Simulation summary

Q: What does HSE06@PBE give for the AlGa2Sb3 (11-20) surface (No. 156) (8.8 Å film)?
A: The electron affinity is 3.7 eV.

Q: What does revPBE give for a neutral Hf vacancy defect in a sheet of HfS2 (36-atom cell)?
A: The electron affinity is 5.0 eV.

Q: What does DFT (LDA) give for the PbSb2O6-type SrSb2O6 (10-11) surface (7.0 Å film)?
A: The electron affinity is 4.8 eV.

Task: estimate the HSE06@PBE result for the wurtzite ZnSe (10-10) surface (No. 186) (3.4 Å film).
Answer: electron affinity 3.1 eV
When ZnSe (F-43m) is measured, the electron affinity is 4.09 eV (300 K).

Q: What does DFT (PBEsol) give for the PdS2 (010) surface (No. 61) (8.4 Å film)?
A: The electron affinity is 4.9 eV.

Q: What does HSE06@PBE give for the cubic GaP (110) surface (5.8 Å film)?
A: The electron affinity is 4.7 eV.
Measurements on it find an electron affinity of 3.74 eV ((110) face, photoemission ionisation energy less the band gap).

Q: What does rev-vdW-DF2 give for a 2D sheet of BiAgOCl2 (No. 63) (1 layer)?
A: The electron affinity is 4.0 eV.

Task: estimate the HSE06@PBE result for the (010) surface of InAlP2 (Pmc21) (20.8 Å film) (remark: doubtful: the step to a band edge, which was taken from another method's bands, may not hold here).
Answer: electron affinity 3.6 eV

Q: What does DFT (LDA) give for the (11-20) surface of AlBN2 (R3m) (8.6 Å film)?
A: The electron affinity is 3.0 eV.

Q: What does DFT (PBEsol) give for a substitutional Sn impurity at the B site in a sheet of BN (1 in 16) (remark: doubtful)?
A: The electron affinity is 4.8 eV.

Task: estimate the DFT (r2SCAN) result for a 2D sheet of Bi2Te2S (No. 160) (2 layers) (remark: doubtful).
Answer: electron affinity 4.0 eV

Task: estimate the DFT (LDA) result for a sheet of GeSb2Se2Te2 (R3m) (1 layer) (remark: doubtful).
Answer: electron affinity 4.4 eV

Q: What does DFT (PBE) give for a (001) film of HfO2 (about 8 Å thick)?
A: The electron affinity is 2.0 eV.

Q: What does DFT (PBE) give for the (010) surface of SiO2 (Pna21) (10.6 Å film)?
A: The electron affinity is 4.2 eV.
Experiment gives SiO2 (amorphous) an electron affinity of 0.9 eV (298 K).

Task: estimate the PBE+D3(BJ) result for a (11-20) film of GaAl2Sb3 (about 9 Å thick ({110} on the underlying cubic axes), with As for the outermost Sb).
Answer: electron affinity 4.0 eV

Q: What does DFT (LDA) give for substitutional Sb in a sheet of P (12.5% Sb) (remark: doubtful)?
A: The electron affinity is 4.6 eV.

Q: What does DFT (PBE) give for the AlInPAs (11-20) surface (No. 160) (10.3 Å film)?
A: The electron affinity is 4.2 eV.

Task: estimate the DFT (PBE) result for the (100) surface of ZrO2 (Pca21) (8.0 Å film).
Answer: electron affinity 3.4 eV
Experimentally, ZrO2 (phase not stated) has an electron affinity of 2.07 eV.

Task: estimate the DFT (LDA) result for the (11-20) surface of Al2CO (P-6m2) (5.1 Å film).
Answer: electron affinity 3.3 eV

Q: What does DFT (PBEsol) give for the (001) surface of CaMgSi (Pnma) (16.5 Å film)?
A: The electron affinity is 2.5 eV.

Task: estimate the HSE06@PBE result for the zincblende MgSe (110) surface (12.6 Å film).
Answer: electron affinity 3.2 eV

Q: What does PBE+D3 give for a sheet of Sb2STe2 (R3m) (2 layers) (remark: doubtful)?
A: The electron affinity is 3.9 eV.

Q: What does DFT (PBE) give for a 2D sheet of AlCuI4 (No. 12) (2 layers)?
A: The electron affinity is 3.9 eV.

Task: estimate the DFT (LDA) result for a sheet of HfSSe (P3m1) (4 layers) (remark: doubtful).
Answer: electron affinity 5.4 eV

Task: estimate the DFT (PBE) result for the BiLiMg (110) surface (No. 216) (9.3 Å film) (remark: doubtful: the cells may differ in a second way, such as a distortion that only some of them made, so their differences needn't come from the stated change).
Answer: electron affinity 3.3 eV

Task: estimate the DFT (PBEsol) result for the ordered Sn0.5Si0.5O2 (010) surface (No. 65) (6.4 Å film).
Answer: electron affinity 5.9 eV

Q: What does RPBE give for the (110) surface of CsKF2 (P4/mmm) (5.8 Å film)?
A: The electron affinity is 0.9 eV.

Task: estimate the RPBE result for the (11-20) surface of CuAgBr2 (R3m) (8.1 Å film).
Answer: electron affinity 4.0 eV

Q: What does HSE06@PBE give for the zincblende SnC (110) surface (No. 216) (8.9 Å film, hydrogen-capped)?
A: The electron affinity is 2.4 eV.

Task: estimate the optB86b-vdW result for the Zn2Ba3As4 (010) surface (No. 12) (9.0 Å film).
Answer: electron affinity 3.1 eV

Task: estimate the DFT (PBEsol) result for the ordered AlSb0.5P0.5 (11-20) surface (No. 160) (4.1 Å film).
Answer: electron affinity 3.8 eV

Task: estimate the rSCAN result for a 2D sheet of PtTe2.
Answer: electron affinity 4.2 eV